Simulation summary

crystal & space group & system & method & remark & result & experiment \\
\hline
bixbyite In$_2$O$_3$ & - & Cr$_\text{In}$, in its lowest form at each charge & DD-r²SCAN & its two charges lie on unlike sites or axes; not checked against measurements & transition level ε(+1/0) measured from the VBM 1.42 eV; dε(+1/0)/dP, referenced to the VBM 12 meV/GPa; d(E$_C$ − E$_T$)/dp, +1/0 level 24 meV/GPa & - \\
gaseous Ti(OMe)3(SMe) & - & - & PBE0-D3(BJ) & - & dipole moment 2.70 D; energy of the highest-lying occupied molecular orbital -6.32 eV; theoretical E$_{LUMO}$ − E$_{HOMO}$ 5.19 eV; ZPE 430.5 kJ/mol; S°_298 540 J/(mol K); calculated harmonic wavenumber of the strongest IR absorption band 1194 cm-1 & - \\
a-InGaZnO$_4$ obtained at a quenching rate of 270 K ps⁻¹ & - & Zn atom (bonded to 4 O; to 5 O without the defect; 2.42 Å from the defect) at an O vacancy (charge +2; the missing O was bonded to 1 In, 2 Ga and 1 Zn; nearest metals Ga at 2.1 Å, In at 2.2 Å, Ga at 2.3 Å, Zn at 2.4 Å and Ga at 3.6 Å) & HSE06 on r²SCAN geometries & such values missed their lab check; a learned potential made the glass & ⁶⁷Zn C_Q 18.5 MHz & - \\
In-Ga-Zn oxide (amorphous, 10:1:1 metal atomic ratio) & - & In atom (bonded to 5 O; to 6 O without the defect; 2.63 Å from the defect) at an O vacancy (charge +2; the missing O was bonded to 3 In and 1 Zn; nearest metals In at 2.5 Å, In at 2.5 Å, In at 2.6 Å, Zn at 2.7 Å and In at 3.3 Å) & LAK on r²SCAN geometries & such values missed their lab check, which had only other elements; a learned potential made the glass & nuclear quadrupole interaction constant C_Q(¹¹⁵In) 261 MHz & - \\
GeO$_2$ layer on the (111) surface of germanium & - & O atom (bonded to 2 Ge at 1.74 Å with an angle of 135°; 5.5 Å into the amorphous GeO2 from the interface) in a stack & r²SCAN ΔSCF on HSE06 geometries & atoms' shifts narrowly missed their lab check; one small model of the interface & oxygen 1s binding energy minus its average over the interior of the amorphous GeO$_2$ layer -0.12 eV & - \\
gas-phase dissociation GaH(NH3)⁻ (in loosely held pieces) → Ga(NH3)⁻ (as loosely held pieces) + H & - & - & ωB97M-V//ωB97X-D3(BJ) & not checked against measurements; the ion is at best metastable; a dipole-bound anion wouldn't show in this basis & dissociation energy D_0 2.69 eV & - \\
the gas-phase dissociation GaH2(NH3) → GaH2 + NH3 & - & - & CCSD(T)//ωB97X-D3(BJ) & not checked against measurements & energy required to break the bond at T = 0 K 0.70 eV & - \\
α-cristobalite SiO2(101) with 4.9 Cl per nm² & - & reaction Ru(tmm)(CO)3 → Ru(tmm)(CO)2* + CO (Ru(tmm)(CO)3 = tricarbonyl(trimethylenemethane)ruthenium), 1.63 nm² cell, gas at 10 Pa & transition-state theory on ωB97M-V//r²SCAN+rVV10 & r2SCAN+rVV10 missed its lab check on sticking probabilities & Arrhenius activation energy E$_a$ with the adsorbed state as initial state, T = 250 °C 1.64 eV; log10[k(250 °C)/s⁻¹] for the adsorbed precursor state reacting -1.6; common logarithm of the rate coefficient for the reverse process (per second) at 250 °C 9.7; log10 of the reactive uptake coefficient at 250 °C -14.7 & - \\
clean Al(111) & - & C atom (in CF; bonded to F, and to 3 Al of the surface) of reacted CF2 (split into CF (on Al) and F (on Al)), coverage 0.91 per nm² & RPBE ΔSCF on r²SCAN+rVV10 geometries & its lab check passed, but had no case like this; other products may be lower & C 1s core-electron binding energy (CEBE) from E$_F$ on a scale anchored to one measured line 283.67 eV & - \\
amorphous ternary oxide containing indium and zinc in a mole ratio of 2 to 1 & - & O atom (bonded to 3 In and 1 Zn; 3.49 Å from the defect) at interstitial H (charge -1; as H on metal; nearest metals Zn at 1.7 Å, In at 1.8 Å, Zn at 3.0 Å, In at 3.2 Å and In at 3.3 Å) & r²SCAN & such values missed their lab check; a learned potential made the glass; usually not the lowest form at this charge & ¹⁷O C_Q -1.82 MHz; asymmetry η$_Q$ of the quadrupole coupling tensor 0.59 & - \\
the aqueous oxidation of the Ge-H bond of Ge(SiH3)2F-H (a cluster model of SiGe) by HO2⁻ & - & 3 further explicit waters, etchant at 1 mol/L, multistep oxidation & ωB97M-V/SMD//B3LYP-D4 & this method missed its lab check & Gibbs free energy of the reactant complex relative to the separated reactants at 25 °C 9.2 kJ/mol; free energy of the adduct intermediate relative to the isolated reactants at 25 °C -19.3 kJ/mol; Gibbs free energy of the product complex relative to the separated reactants at 25 °C -387.5 kJ/mol & - \\
cubic TlAuLi$_2$ & F$\bar{4}$3m & - & r²SCAN & the lattice has imaginary phonons at 295 K in one or more functionals & a 6.587 Å & a = 6.549 Å (diffraction) \\
SrTiO$_3$ crystallized in a perovskite lattice & - & (001) film at -3% biaxial strain, space group I4cm, pseudocubic axes a ≤ b, single domain at 0 K and fixed strain & r²SCAN+rVV10 with PBEsol's Born charges and ε∞ & this method missed its lab check; the cell is polar, so this may be a frozen ferroelectric's response; omits the quantum motion that keeps real SrTiO3 non-polar & orientationally averaged static dielectric constant 59.4; through-thickness static relative permittivity 37.0; static dielectric constant ε$_0$ in the a direction 70.6; total (electronic + ionic) dielectric constant along b 70.6; static relative permittivity along the c axis 37.0 & - \\
Gd,Si-codoped polar orthorhombic (Pca2_1) Hf$_{0.5}$Zr$_{0.5}$O$_2$ with Gd on 6.25% and Si on 3.12% of the cation sites and compensating vacancies on 1.56% of the O sites & - & stress-free, one quasi-random Zr15Hf14Gd2SiO63 cell, uniform polarization reversal with oxygen crossing the cation planes, through Pbcm & r²SCAN & the same calculation in r2SCAN+rVV10 missed its lab check; real films switch at far lower fields & intrinsic switching field from the maximum slope of the energy path, forward 19.6 MV/cm; intrinsic E$_c$ from the steepest slope of the path (backward) 22.6 MV/cm & - \\
monoclinic MoO2 & P21/c & - & optB88-vdW//rev-vdW-DF2 & not checked against measurements & free energy of formation at 200 °C from solid molybdenum and O$_2$ gas at 1 bar, with harmonic phonons -1.870 eV/atom; free energy of formation at 300 °C from solid molybdenum and O$_2$ gas at 1 bar, with harmonic phonons -1.806 eV/atom; free energy of formation at 400 °C from solid molybdenum and O$_2$ gas at 1 bar, with harmonic phonons -1.744 eV/atom & - \\
zincblende GaP & - & F$_\text{i}$, charge -1, no free-carrier scattering, 1e20 defects/cm³ & r²SCAN + T-matrix and Boltzmann transport & this method missed its lab check on dopants that give free carriers; the defect's scattering is probably a little low & lattice contribution to the thermal conductivity at 200 K 69.1 W m⁻¹ K⁻¹; lattice contribution to the thermal conductivity at 400 K 36.6 W m⁻¹ K⁻¹; lattice contribution to the thermal conductivity at 600 K 25.5 W m⁻¹ K⁻¹ & - \\
cubic Ta & Im$\bar{3}$m & S$_\text{i}$ & RPBE & not checked against measurements & formation energy relative to the most stable S site 0.00 eV & - \\
H solute at the Σ5(310)[001] STGB in fcc Ir & - & one solute atom per 0.94 nm² & r²SCAN & this method missed its lab check & minimum segregation energy over all sites, relative to an interstitial site in bulk Ir (negative if bound) -0.82 eV & - \\
beta-Ga$_2$O$_3$ & - & F$_\text{O}$, on the 4i site with 3 Ga neighbours at a mean 1.91 Å & r²SCAN & - & nearest-neighbour distance d$_{NN}$ of F (neighbour: Ga), charge +1 1.94 Å; F dopant offset from the lattice site at q = +1 0.11 Å & - \\
an adlayer of NH2 on Si-terminated TiSi(210) (axes b < c < a) & - & 0.97 nm² cell & RPBE//rev-vdW-DF2 & not checked against measurements; lies above a mixture of thinner and denser layers in rev-vdW-DF2 & average formation energy per adsorbate with respect to NH$_3$ and H$_2$ gases, 10.3 adsorbates/nm² 0.26 eV & - \\
homogeneous gas reaction in which RhCl3 and Si2H6 swap ligands to yield RhHCl2 and SiH3SiH2Cl & - & - & ωB97X-D3(BJ) & a ground state's spin is unsure & Δ‡S at 298 K and 1 bar (triplet path, vs. separated reactants) -146.4 J/(mol K); zero-point correction to the triplet barrier height measured from the separated reactants 3.9 kJ/mol & - \\
HF$_2$⁻-mediated Si–O bond scission in aqueous Si(OH)$_3$-OZr(OH)$_3$ (a molecular model of zirconium silicate) & - & 3 further explicit waters, etchant at 1 mol/L, associative path & PBE0-D3(BJ)/SMD//B3LYP-D4 & this method missed its lab check; the metal has fewer neighbors than in many solids, so may react far more easily than its film; the metal may hold too few waters; forms with a further bridge, which can be much lower, were left out & Δ‡G at 25 °C (greatest increase from the reactants or any preceding local minimum) 53.0 kJ/mol; log10 of the Eyring rate constant per bond (s⁻¹) at 25 °C and 1 M etchant 3.5 & - \\
clean W(110) & - & ordered monolayer of the phosphonic acid C6H6F9O3P (R-PO(OH)2 → RPO3H* + ½ H2, R = 1H,1H,2H,2H-perfluorohexyl), 2.36 molecules per nm², 1 per cell & rev-vdW-DF2 & this kind of calculation missed its lab check; such changes were mostly too negative & change in work function after coating (Δφ) -1.69 eV & - \\
tetragonal MoSi$_2$ & I4/mmm & C11b structure, in uniaxial strain normal to (100), lateral lattice held & r²SCAN & not checked against measurements; in r2SCAN an instability sets in before the peak & ideal strength under uniaxial strain (first maximum of the true stress) 45.5 GPa; engineering strain at the peak of the tensile stress–strain curve 21 %; ideal strength normalized by the longitudinal modulus 0.108 & - \\
the gas-phase reaction [Pb(OtBu)2]2 → 2 Pb(OtBu)2 & - & - & a collision-limit estimate on PBE0-D3(BJ) & not checked against measurements & log₁₀ of the upper-bound high-pressure-limit rate coefficient in s⁻¹ at 200 °C 1.8; log₁₀ of the upper-bound high-pressure-limit rate coefficient in s⁻¹ at 300 °C 5.1; log₁₀ of the upper-bound high-pressure-limit rate coefficient in s⁻¹ at 400 °C 7.4 & - \\
gaseous MoMeCl2 & - & name: dichloro(methyl)molybdenum & ωB97X-D3(BJ) & - & Mo Hirshfeld charge 0.57 e; total Hirshfeld charge of the methyl group -0.12 e; Hirshfeld (stockholder) charge of each Cl atom -0.23 e; Hirshfeld N$_α$ − N$_β$ for the Mo atom 2.73; sum of Hirshfeld atomic spin populations over the methyl ligand 0.06; unpaired spin population on each chlorine from Hirshfeld analysis 0.11 & - \\
clean Rh(111) & - & F atom (bonded to S, and to Rh of the surface; one of 2 alike) of intact adsorbed SF4, coverage 1.01 per nm² & r²SCAN on r²SCAN+rVV10 geometries & - & Bader atomic charge q(F) in the electronic ground state -0.61 e; Q$_{Bader}$ of F (final state, incl. core-hole charge) -0.01 e; number of electrons gained by the adsorbate on core-hole formation from Bader analysis, which overestimates the charge transfer 0.59 & - \\
RuCpEt(CO)2 adsorbed on hydroxylated anatase TiO2(001), with 4.7 terminal OH per nm² & - & coverage 0.78 per nm², intact & ωB97M-V//r²SCAN+rVV10 & not checked against measurements; the real surface's reconstruction is left out & ΔE$_{ads}$ (negative means binding) -0.85 eV & - \\
TiSi$_2$(001) (Strukturbericht C54, clean surface) & - & Cl atom (bonded to Ti of the surface) of reacted MoO2Cl2 (split into ClMoO2 (on Si and Ti) and Cl (on Ti)), coverage 0.64 per nm² & r²SCAN+rVV10 & the thin slab distorts; the surface is metastable, as it has a lower form; other products may be lower & adsorbate–surface Cl–Ti bond length 2.28 Å; height h above the top non-H atom of the adsorbate-free slab 2.4 Å & - \\
4H-SiC & P6$_3$mc & Mn$_\text{Si}$, 4H polytype, charge 0, spin 3/2, on the hexagonal site of Si, about C3v symmetry, nucleus: Mn with 4 C at 1.96 to 2.00 Å, part of the defect and with the most spin & HSE & transition-metal guests' couplings missed their lab check; may be spin-contaminated; the orbital term is left out, and may be large & principal value of A(⁵⁵Mn) with the smallest absolute value -7.99 MHz; intermediate-magnitude principal value of the ⁵⁵Mn hyperfine tensor -100 MHz; ⁵⁵Mn principal hyperfine coupling constant (largest in magnitude) -100 MHz; core-polarization contribution to the ⁵⁵Mn isotropic hyperfine constant -276 MHz & - \\
amorphous ternary oxide containing indium and gallium in a mole ratio of 2 to 1 & - & In atom (bonded to 6 O at 2.11 to 2.32 Å), defect-free, quenched sample 2 & LAK on r²SCAN geometries & such values missed their lab check, which had only other elements; a learned potential made the glass & nuclear quadrupole interaction constant C_Q(¹¹⁵In) -169 MHz & - \\
anatase TiO$_2$:Y,Ta (1 Y and 1 Ta at Ti sites, 8-formula-unit cell) & - & lowest arrangement found, stress-free, space group P1, the ideal anatase cell's axes a ≤ b & LDA & the same calculation in PBEsol on the r2SCAN+rVV10 structure missed its lab check & high-frequency dielectric constant along a 6.22; ε$_∞$ (E ∥ b) 6.08; optical permittivity ε$_∞$ along c 5.49 & - \\